First-principles data

As measured, Ru (P63/mmc) has a volume of 13.57 Å³/atom (diffraction). Within PBEsol, face-centered cubic Ru is found to have an average volume per atom of 13 A^3/atom.
In the lab, Al2Ti (Cmmm) shows a volume of 16.09 Å³/atom (diffraction). h-Al$_{2}$Ti was studied in PET-OMAD-S (machine-learned potential), where its average volume per atom equals 16 A^3/atom.
NiPtGe$_{2}$ (Pmn2$_{1}$) was studied in LDA, where its average volume per atom equals 14 A^3/atom.
In the lab, NiFe (P4/mmm) shows a volume of 11.49 Å³/atom (diffraction). NiFe (C2/m) was studied in PBEsol, where its average volume per atom equals 11 A^3/atom.
In experiments on HgK2O2 (I4/mmm), the volume is 21.42 Å³/atom (diffraction). HgK$_{2}$O$_{2}$ (I4/mmm) was studied in SevenNet-l3i5 (machine-learned potential), where its average volume per atom equals 23 A^3/atom.
Within r²SCAN, SnSi$_{3}$ (P-4m2) is found to have an average volume per atom of 23 A^3/atom.
MgZnSnO4 (Imma) was studied in rigid-ion Morse (force field), where its average volume per atom equals 11 A^3/atom.
In experiments on TaTe4 (P4cc), the volume is 28.89 Å³/atom (diffraction). TaTe$_{4}$ (P4/mcc) was studied in r²SCAN, where its average volume per atom equals 30 A^3/atom.
Within r²SCAN, Cd$_{4}$SeS$_{2}$Te (Pm) is found to have an average volume per atom of 29 A^3/atom.
indium gallium aluminum phosphide (In2GaAlP4) (P3m1, #156) was studied in PBE, where its average volume per atom equals 24 A^3/atom.
WTiO$_{4}$ (I-4m2) was studied in r²SCAN, where its average volume per atom equals 11 A^3/atom.
Within PBEsol, PtPdCo$_{6}$Si$_{8}$ (R3) is found to have an average volume per atom of 11 A^3/atom.
Within PET-MAD-S 1.6 (machine-learned potential), In$_{2}$ScYN$_{4}$ (Pmm2) is found to have an average volume per atom of 13 A^3/atom.
4H-SnS$_{2}$ was studied in PET-OMAD-S+D3(BJ) (machine-learned potential), where its average volume per atom equals 21 A^3/atom.
CdZn$_{3}$Te$_{4}$ (P-43m) was studied in PET-OMAD-S (machine-learned potential), where its average volume per atom equals 30 A^3/atom.
Within PET-OMat-S (machine-learned potential), CaFe2PAs (I4mm) is found to have an average volume per atom of 16 A^3/atom.
Ni$_{2}$RhIrMo$_{12}$ (Fm-3) was studied in SevenNet-0 (machine-learned potential), where its average volume per atom equals 15 A^3/atom.
Hf2ZrC3 (Immm) was studied in PBEsol, where its average volume per atom equals 12 A^3/atom.
Experiment gives Ag2Se (P212121) a volume of 19.80 Å³/atom (diffraction). β-Ag$_{2}$Se was studied in CHGNet 0.3.0+D3(BJ) (machine-learned potential) (remark: doubtful: it relaxed to a cell whose proportions differ from the given one's by over 8%), where its average volume per atom equals 19 A^3/atom.
Pt$_{4}$NiY (Cmmm) was studied in PBEsol, where its average volume per atom equals 17 A^3/atom.
ZnCdCaSb$_{2}$ (P3m1) was studied in PET-MAD-S 1.6 (machine-learned potential), where its average volume per atom equals 27 A^3/atom.
Within PET-MAD-S 1.6 (machine-learned potential), MgP2O6 (C2/m) is found to have an average volume per atom of 11 A^3/atom.
Within PBEsol, Ta$_{2}$ScYO$_{8}$ (P2) is found to have an average volume per atom of 12 A^3/atom.
Within r²SCAN, Sn3PbSe3S (P4/mmm) is found to have an average volume per atom of 27 A^3/atom.